Calculated properties

The (001) surface plane of Mg31ZnO32 (space group P4/mmm) was studied in r²SCAN, where its γ_surf equals 0.96 J m⁻².

Sr5Ru2O9 (space group I4/mmm) was studied in r²SCAN (remark: the magnetic order is undecided), where its largest atom-resolved magnetic moment equals 1.08 μ_B, its magnetisation μ_0M equals 0.00 T, its magnitude of the spin polarisation P at the Fermi energy equals 0.00 % and its E(lowest non-FM order) − E(FM) equals -1 meV per magnetic atom.

Within r2SCAN+U, Ni3MoO6 (space group R3) is found to have a G of 73 GPa and a modulus of elasticity in tension of 191 GPa.

Mg2AsN3 (space group Cmc2_1) was studied in HSE06, where its cell volume per atom equals 11.9 Å^3/atom.

Within r²SCAN, RbCrN2 (space group Fd-3m) is found to have a largest atom-resolved magnetic moment of 0.91 μ_B, a magnetisation μ_0M of 0.17 T, a magnitude of the spin polarisation P at the Fermi energy of 47 % and an E(lowest non-FM order) − E(FM) of 15 meV per magnetic atom.

Within r2SCAN+rVV10, Ge2Te3 (space group C2) is found to have a cell volume per atom of 33.8 Å^3/atom.

V5C4 (space group I4/m) was studied in PBEsol, where its G equals 171 GPa and its modulus of elasticity in tension equals 418 GPa.

Within r²SCAN, Sc7SiS5 (space group Cmcm) is found to have a spectral bandwidth of optical hyperbolicity of 0.00 eV, a CIELAB chroma of 15, a color coordinate L* of 71, a redness (a*) of 7, a CIELAB b* of 13 and a minimum plasma energy over polarizations of 1.94 eV.

Within derived from perturbation theory for the dielectric response (r2SCAN), Pb3GeTe4 (space group I-43m) is found to have a refractive index for light polarised along the slowest principal axis of 4.68 and a mean Born dynamical charge on Pb of 5.65 e.

Within Boltzmann equation in r2SCAN+rVV10, MgTiN2 (space group I-42d) (temperature: 300) is found to have a r2SCAN BTE lattice thermal conductivity at 300 K, averaged over x, y and z of 62.87 W/(m·K), a smallest principal value of the lattice thermal conductivity tensor at 300 K from r²SCAN with van der Waals interactions of 60.1 W/(m·K), a ratio of maximum to minimum directional lattice thermal conductivity at 300 K from the Boltzmann transport equation with the r2SCAN functional of 1.14, a mean fractional phonon linewidth at T = 300 K from r²SCAN Boltzmann transport calculations of 0.38 % and a fractional contribution of intermode tunnelling to κ_ph at T = 300 K from the phonon Boltzmann equation in r2SCAN of 0.93 %.

GaGeNbO6 (space group P4_2nm) was studied in r2SCAN with the gap of HSE06, with independent particles, where its imaginary part of the film's refractive index at 193 nm equals 1.49 and its film RI at 193 nm equals 2.04.

Experiment gives BaTiO3 (R3m) a bulk modulus of 124 GPa (rhombohedral perovskite, 175 K, high-pressure neutron powder diffraction). Within r2SCAN+rVV10, rhombohedral BTO is found to have a bulk modulus of 124 GPa.